{"formula": "MgYAg", "sg": "P-62m", "case": "(10-10) surface, 13.1 Å film", "xc": "DFT-r2SCAN", "electron work function [eV]": 3.20}
{"formula": "corundum-type Ti2O3", "sg": "R-3c", "case": "(0001) surface, 9.3 Å film", "experiment": "Ti2O3 (R-3c): work function = 3.9 eV (single crystal, (10-12) face, UHV cleaved)", "xc": "DFT-PBE", "electron work function [eV]": 3.21}
{"formula": "MnFeNi", "sg": "P3m1", "case": "(11-20) face, 3.6 Å film", "xc": "DFT-PBEsol", "remark": "doubtful", "electron work function [eV]": 4.29}
{"formula": "body-centered cubic Mo", "case": "(111) face, 10.0 Å film", "experiment": "work function = 4.55 eV (bcc, single crystal, (111) face)", "xc": "DFT-PBE", "electron work function [eV]": 4.00}
{"formula": "CoCuAl", "sg": "F-43m", "case": "(110) face, 5.8 Å film", "xc": "DFT-PBEsol", "remark": "doubtful", "electron work function [eV]": 4.58}
{"formula": "WC-type NbN", "sg": "P-6m2", "case": "(11-20) face, 5.9 Å film", "experiment": "NbN (phase not stated): work function = 3.92 eV", "xc": "DFT-PBE", "electron work function [eV]": 4.06}
{"formula": "Cu₂TlSe₂", "sg": "I4/mmm", "case": "(100) face, 3.8 Å film", "xc": "DFT-r2SCAN", "electron work function [eV]": 5.15}
{"formula": "MnFeGe₄", "case": "(100)-oriented slab, about 9 Å thick, with Si for the outermost Ge", "xc": "DFT-PBE", "electron work function [eV]": 4.72}
{"formula": "ScCd₃", "sg": "P6₃/mmc", "case": "(0001) face, 4.8 Å film", "xc": "DFT-PBEsol", "electron work function [eV]": 4.12}
{"formula": "orthorhombic RuTe₂", "case": "(100) face, 13.4 Å film", "xc": "rev-vdW-DF2", "electron work function [eV]": 4.02}
{"formula": "AgCuAl₂", "sg": "Cm", "case": "(010) face, 7.4 Å film", "xc": "DFT-PBE", "electron work function [eV]": 4.15}
{"formula": "rock-salt LaP", "sg": "Fm-3m", "case": "(001) face, 9.1 Å film", "xc": "WC", "electron work function [eV]": 3.71}
{"formula": "CuAuSn", "sg": "I4/mmm", "case": "(100) face, 8.1 Å film", "xc": "revPBE", "electron work function [eV]": 4.23}
{"formula": "Mn₃Pt", "sg": "P6₃/mmc", "case": "(0001) face, 7.9 Å film", "xc": "DFT (LDA)", "remark": "doubtful", "electron work function [eV]": 5.56}
{"formula": "Hf₅CN₄", "sg": "I4/m", "case": "(110) face, 20.4 Å film", "xc": "DFT-r2SCAN", "electron work function [eV]": 2.47}
{"formula": "SnSiC2", "sg": "P63mc", "case": "(10-10) surface, 11.6 Å film", "xc": "DFT-PBE", "electron work function [eV]": 4.95}
{"formula": "PdSi", "sg": "P2₁3", "case": "(001) face, 9.8 Å film", "xc": "DFT-PBE", "electron work function [eV]": 4.59}
{"formula": "Mo₃Ru₃Co", "sg": "R3m", "case": "(11-20) face, 5.4 Å film", "xc": "DFT-PBEsol", "electron work function [eV]": 4.37}
{"formula": "TiSTe", "case": "Cl substituting for Te in a sheet, 1 in 12", "xc": "DFT (LDA)", "remark": "doubtful", "electron work function [eV]": 5.31}
{"formula": "half-Heusler YPtSb", "case": "(110) face, 9.2 Å film", "xc": "DFT-PBEsol", "electron work function [eV]": 3.61}
{"formula": "TiGe2", "case": "(010) film, about 11 Å thick", "xc": "DFT-PBEsol", "electron work function [eV]": 4.62}
{"formula": "Na₂CdSi", "sg": "F-43m", "case": "(110) face, 12.3 Å film", "xc": "DFT-r2SCAN", "remark": "doubtful", "electron work function [eV]": 1.99}
{"formula": "KTl₂Bi", "sg": "Fm-3m", "case": "(110) face, 11.5 Å film", "xc": "DFT-PBE", "remark": "doubtful", "electron work function [eV]": 3.01}
{"formula": "MoNiSi", "sg": "F-43m", "case": "(110) face, 4.0 Å film", "xc": "DFT-r2SCAN", "electron work function [eV]": 4.59}
{"formula": "B20 NiSi", "sg": "P2₁3", "case": "(001) face, 8.9 Å film", "experiment": "NiSi (Pnma): work function = 4.82 eV", "xc": "DFT (LDA)", "electron work function [eV]": 4.82}
{"formula": "PtIrSi2", "sg": "Pmn21", "case": "(100) surface, 7.1 Å film", "xc": "DFT-PBEsol", "electron work function [eV]": 4.96}
{"formula": "SiC", "sg": "R-3m", "case": "(11-20) surface, 4.6 Å film", "experiment": "SiC (phase not stated): work function = 3.5 eV (effective Richardson value, thermionic emission)", "xc": "DFT-PBE", "electron work function [eV]": 4.37}
{"formula": "CrNbO4", "sg": "I-4m2", "case": "(100) surface, 5.8 Å film", "xc": "DFT-r2SCAN", "electron work function [eV]": 4.75}
{"formula": "WGe₂", "sg": "I4/mmm", "case": "(001) face, 8.2 Å film", "xc": "DFT-PBE", "electron work function [eV]": 4.33}
{"formula": "orthorhombic PdGe", "case": "(001) face, 6.3 Å film", "xc": "rev-vdW-DF2", "electron work function [eV]": 4.50}
{"formula": "TaSn₃Se₈", "case": "point defect Nb_Sn (site 1 of 2) in a sheet, 1 in 6", "xc": "DFT-PBEsol", "electron work function [eV]": 5.39}
{"formula": "NiAl", "sg": "Pmmn", "case": "(001) face, 5.1 Å film", "experiment": "NiAl (Pm-3m): work function = 4.8 eV (single crystal, (110) face)", "xc": "PW91", "electron work function [eV]": 3.86}